formula  symmetry  system  theory  remark  result  experiment
SiO2  P6222  -  PBE+D3(BJ)  doubtful  hole mass (harmonic mean over directions) 2.814 m_e  -
ordered MgS0.8Te0.2  I4/m  -  PBEsol  -  hole mass (harmonic mean over directions) 0.829 m_e  -
Y3TaO7  C2221  -  r2SCAN  -  hole mass (harmonic mean over directions) 1.894 m_e  -
MgZr2O5  Cmcm  -  r2SCAN  doubtful  hole mass (harmonic mean over directions) 1.200 m_e  -
CuMnO2  P-1  at 5 GPa  LAK  -  hole mass (harmonic mean over directions) 2.277 m_e; largest spin moment on one atom 3.654 μB  CuMnO2 (triclinic low-temperature crednerite (C-1 setting), P-1) at ambient pressure: ordered moment 3.03 μB (for Mn, 4 K, neutron powder diffraction)
Ba4Zr3SnO12  P4/mmm  -2% biaxial strain in the (001) plane  PBEsol  -  hole mass (harmonic mean over directions) 1.652 m_e; energy relative to the unstrained cell 13.52 meV/atom; mean in-plane stress, positive in tension -7.808 GPa  -
ScAlP2  P3m1  on the lattice of GaAlP2  MS2  -  hole mass (harmonic mean over directions) 1.729 m_e  -
SnSi6C7  R3m  -  GFN1-xTB (tight binding)  -  hole mass (harmonic mean over directions) 1.557 m_e  -
Pb7Bi4Se13  C2/m  -0.5% uniaxial strain along [100]  PBEsol  -  hole mass (harmonic mean over directions) 1.010 m_e; energy relative to the unstrained cell 0.090 meV/atom; uniaxial stress, positive in tension -0.195 GPa  -
CaHBr  -  two-dimensional structure  PBE+SOC  -  hole mass (harmonic mean over directions) 2.761 m_e  -
Pb2SnTiO6  R3m  -  LAK  -  hole mass (harmonic mean over directions) 0.903 m_e  -
gamma-GaSe  -  -2% biaxial strain in the (0001) plane  optB88-vdW  -  hole mass (harmonic mean over directions) 0.243 m_e; energy relative to the unstrained cell 6.330 meV/atom; mean in-plane stress, positive in tension -2.128 GPa  GaSe (phase not stated): hole mass 0.5 m_e (density-of-states, approximate value, p-type, Hall constant)
GeC3O8  C2  +3% biaxial strain in the (001) plane  optB88-vdW  -  hole mass (harmonic mean over directions) 2.035 m_e  -
ordered Sc0.5In0.125Al0.375N  C2/m  -  PBE  -  hole mass (harmonic mean over directions) 0.464 m_e; shear modulus (Hill average) 137.0 GPa; Young's modulus (Hill average) 334.6 GPa  -
layered perovskite Li2La2Ti3O10  -  -  PBEsol  -  hole mass (harmonic mean over directions) 1.450 m_e  -
SnSi5C6  Cm  +1.2% biaxial strain in the (001) plane  r2SCAN  -  hole mass (harmonic mean over directions) 0.534 m_e  -
wurtzite ZnS  -  -3% uniaxial strain along [1-100]  LDA  -  hole mass (harmonic mean over directions) 0.460 m_e; energy relative to the unstrained cell 4.599 meV/atom; uniaxial stress, positive in tension -2.561 GPa  unstrained ZnS (P63mc): hole mass 0.49 m_e (in the basal plane, top)
YGaAl2N4  P-42m  -  LDA  -  hole mass (harmonic mean over directions) 1.576 m_e  -
GeSnO3  Amm2  -  optB88-vdW  -  hole mass (harmonic mean over directions) 2.250 m_e  -
ordered Sn0.5Si0.5HfO4  Cmm2  -  PBE  -  hole mass (harmonic mean over directions) 2.044 m_e  -
YGaAl4N6  Cm  +1% biaxial strain in the (001) plane  rev-vdW-DF2  doubtful  hole mass (harmonic mean over directions) 2.042 m_e  -
KSbS2  C2/c  +3.38% shear strain between [001] and [010]  BLYP  -  hole mass (harmonic mean over directions) 0.978 m_e  -
LiBiTi2O6  R3  +3% biaxial strain in the (0001) plane  PBEsol  -  hole mass (harmonic mean over directions) 2.154 m_e; energy relative to the unstrained cell 16.06 meV/atom; mean in-plane stress, positive in tension 7.726 GPa  -
NaLiTa2O6  R3  -  PBE  -  hole mass (harmonic mean over directions) 2.496 m_e  -